DFT results

Formula; Space group; System; Method; Remark; Result; expt.
TaNbS4; P-3m1, trigonal; (2+2) SL; PBEsol+DMFT; -; "largest long-lived d-shell local moment in the paramagnetic state 0.157 μ_B; largest instantaneous d-shell magnetic moment 1.676 μ_B; effective mass enhancement 1.071"; -
LaRu2AsSi; I4mm; -; r2SCAN; -; cell volume per atom 18.2 A^3/atom; -
LiTlBr4; C2/m, monoclinic; -; rev-vdW-DF2; -; average bond length from Br to its 3 closest atoms 2.784 Å; -
CoNiInSb; Pmn21; -; HSE06; -; theoretical band gap 0.00 eV; -
PbZnSeTe; -; nanosheet, bilayer, 0° twist, Se atop Zn; v2-sregTM; -; theoretical Eg (direct) 1.234 eV; -
Cu2SiGeAs2S2; R3m, rhombohedral; (1+1) SL; r2SCAN; doubtful: the gap is so narrow that the bands may be crossed or inverted; theoretical band gap 0.09 eV; -
HfV2P; Cmcm, orthorhombic; -; PET-MAD-S 1.6 (machine-learned potential); -; B0 166 GPa; -
Ca2Co3Pb; R-3m; -; MACE-MPA-0 (machine-learned potential); -; "Voigt–Reuss–Hill shear modulus 29.38 GPa; Young's modulus (Voigt–Reuss–Hill average) 76.90 GPa; elastic constant C11 126.9 GPa; elastic constant C12 62.84 GPa; elastic constant C13 39.96 GPa; elastic constant C33 85.24 GPa"; -
MnP-type ZrTe; Pnma; -; r2SCAN; -; "lattice parameter a 7.434 Å; cell length b 3.811 Å; length of lattice vector c 6.999 Å; ρ_calc 7.330 g/cm^3; nearest-neighbor distance averaged over all atoms 2.885 Å; average bond length from Te to its 6 closest atoms 2.979 Å"; a = 7.391, b = 3.772, c = 6.943 Å (293 K, diffraction, on the paper's own axes)
Cr2Ir2CoNi; Pm, monoclinic; (1+1) SL; PBEsol; -; E_form -0.14 eV atom⁻¹; -
LaAlTeSe; P1, triclinic; (2+2) SL; r2SCAN; -; Debye temperature (elastic) 271.9 K; -
LiMgYAg; Pmm2, orthorhombic; (4+4) SL; PET-OMAD-S (machine-learned potential); -; E_form -0.13 eV atom⁻¹; -
PdCu4Au2; P-4m2, tetragonal; -; rSCAN; doubtful: it includes the strain energy of another functional's geometry; E_form 0.02 eV atom⁻¹; -
BaSr3In4As2P2; I4mm, tetragonal; (1+1) SL; HISS; -; cell volume per atom 31.1 A^3/atom; -
CaYSe2; P4/mmm, tetragonal; -; PBEsol; -; cell volume per atom 23.8 A^3/atom; -
B2 PdAl; Pm-3m; -; PBEsol; -; cell volume per atom 14.1 A^3/atom; -